Calculated properties

[WC] CaCN2 (R-3m), +0.75% biaxial strain in the (0001) plane: volume = 15 Å³/atom; vs experimental value: unstrained CaCN2 (R-3m): volume = 14.54 Å³/atom (diffraction)
[DFT-LDA] GaB2N2P (I-4m2), ε_biax = +2.4% in the (001) plane: mean electron mass = 0.41 m_e